Experimentally, Cr2Al (I4/mmm) has an ordered moment of 0.9 μB (for Cr, neutron diffraction). Within r²SCAN, Cr2Al (space group I4/mmm) is found to have a max. atomic moment of 2.38 μB, a volume magnetization μ0M of 0.00 T, an absolute value of the spin polarization at EF of 0.0 % and a magnetic energy difference ΔE = E_other − EFM (lowest-energy other order) of -279 meV per magnetic atom. LuZnPO (space group R3̄m) was studied in r²SCAN, where its average volume per atom equals 15.8 Å^3/atom. HoSF (space group P4/nmm) was studied in HSE06 (remark: 4f levels left out), where its theoretical band gap Eg equals 2.12 eV. Within r²SCAN, BaMgGeO₄ (space group P6₃) is found to have a ΔEf of -2.60 eV/atom. Within r²SCAN, barium yttrium manganese oxide (Ba₂YMn₃O₈) (space group P4/mmm) is found to have an average volume per atom of 12.6 Å^3/atom. In experiments on CsMnCl3 (CsMnCl3-I, rhombohedral, R-3m), the formation enthalpy is -228.8 kcal/mol, or -1.984 eV/atom (298 K, solution calorimetry). Within r2SCAN+U+rVV10, CsMnCl3 (space group Pm-3m) is found to have a ΔEf of -1.98 eV/atom. In experiments on LiMnO2 (I41/amd), the formation enthalpy is -836.3 kJ/mol. Within r2SCAN+U, tetragonal lithium manganese dioxide is found to have a ΔEf of -2.16 eV/atom. As measured, Cr2O3 (R-3c) has a formation enthalpy of -1141 kJ/mol (trigonal). Within r²SCAN, Cr2O3 (space group R-3c) is found to have a ΔEf of -2.45 eV/atom. Experiment gives Co2TiSi (Fm-3m) a saturation moment per atom of 0.49 μB (L2_1). Within r²SCAN, Heusler Co₂TiSi is found to have a max. atomic moment of 1.17 μB, a volume magnetization μ0M of 0.50 T, an absolute value of the spin polarization at EF of 100 % and a magnetic energy difference ΔE = E_other − EFM (lowest-energy other order) of 144 meV per magnetic atom. Within r²SCAN, radium iron arsenide (RaFe₂As₂) (space group I4/mmm) is found to have a misfit strain for the best symmetry-preserving match to Fe(001) of 0.7 %, a minimum matching area on Fe(001) within 2% lattice mismatch of 16 Å² and an epitaxial strain on Fe(001) (best simple match) of 0.7 %. Experiment gives MnGe (P213) a saturation moment per atom of 0.95 μB (B20, in a saturating field, 5 K, approximate; field-induced technical saturation above about 13 T, helimagnet, magnetization curves). B20-type manganese monogermanide was studied in r²SCAN, where its magnetic moment per atom equals 0.00 μ_B/atom. Within PBE, Li2HfO3 (space group C2/c) is found to have a magnetic moment per atom of 0.00 μ_B/atom. CrNi3Cu2Al4 (space group P4/mmm) was studied in r²SCAN, where its magnetic moment per atom equals 0.00 μ_B/atom. Within r2SCAN+rVV10, anti-K2NiF4-type Ca₄Sb₂O is found to have a magnetic moment per atom of 0.00 μ_B/atom. Within PBE linear response, Monte Carlo, the Ti-Fe-Co compound TiFeCo₂ (space group Fm3̄m) (transition: Curie) is found to have a Curie temperature from linear response of 1150 K. MnCl (space group Cmcm) was studied in r2SCAN+U+rVV10, where its magnetic moment per atom equals 0.00 μ_B/atom.